DFT results

Formula, Symmetry, expt., Theory, Volume [Å³/atom]
VCrBC, Cmcm, -, r2SCAN meta-GGA, 9
K₃NiF₆, C2/m, -, r2SCAN+U, 16
CsNaH₂, P4/nmm, -, r2SCAN+rVV10, 22
YMnIn, P-62m, -, r2SCAN meta-GGA, 24
LaOs₂P₂, P4/nmm, -, r2SCAN meta-GGA, 17
La3W2N6, I4/mmm, -, r2SCAN meta-GGA, 15
anatase TiO₂, -, volume 12.01 Å³/atom (diffraction), r2SCAN meta-GGA, 11
CrF₂, I4/mmm, CrF2 (P21/c): volume 12.96 Å³/atom (diffraction), r2SCAN meta-GGA, 78
K2NiF4-type Ca₂GeO₄, -, "Ca2GeO4 (Pnma): volume 14.46 Å³/atom (295 K, diffraction)", HSE06 hybrid DFT, 12
NdFeNi₃B, Cmmm, -, r2SCAN meta-GGA, 13
Lu3BO6, Cmc21, -, DFT (PBE), 12
Gd₄O₄Se₃, Amm2, -, DFT (PBE), 19